Computed values

1. K2Te in Fm-3m: GW (G0W0@PBE) calculated smallest direct gap 3.736 eV
2. Bi$_3$V$_3$N$_8$ in Pm, #6, -2.4% uniaxial strain along [100]: DFT-HSE06 calculated smallest direct gap 1.385 eV
3. Y$_2$SeTe$_2$ in P-6m2, #187: HSEsol calculated smallest direct gap 2.112 eV
4. ordered GaTe0.25Se0.25S0.5 in P3m1, -2.4% (0001) biaxial strain: PBEsol0 calculated smallest direct gap 1.616 eV
5. MgCdSSe in Pmm2, #25: HSEsol calculated smallest direct gap 2.543 eV
6. In$_2$PCl$_2$I, two-dimensional crystal: DFT-PBEsol calculated smallest direct gap 0.152 eV
7. AlB$_3$N$_4$ in R3m, #160, at 4.5 GPa: revPBE calculated smallest direct gap 4.014 eV
8. CsCl (caesium chloride) in Pm-3m, #221, on the lattice of CsBr: HSE06@PBE calculated smallest direct gap 5.939 eV [experimental value: unstrained CsCl (Pm-3m): band gap 8.3 eV]
9. B$_6$O (hexaboron monoxide) in R-3m, #166: RPBE calculated smallest direct gap 1.983 eV
10. Cs$_2$KInI$_6$ in Fm-3m, #225, +2.4% biaxial strain in the (001) plane: HSE06@PBE calculated smallest direct gap 2.102 eV
11. WGe3O8 in C2, on the lattice of WSi3O8: HSEsol calculated smallest direct gap 2.344 eV
12. YScInN$_3$ in Imm2, #44, -2.4% biaxial strain in the (001) plane: GW (G0W0@PBE) calculated smallest direct gap 2.068 eV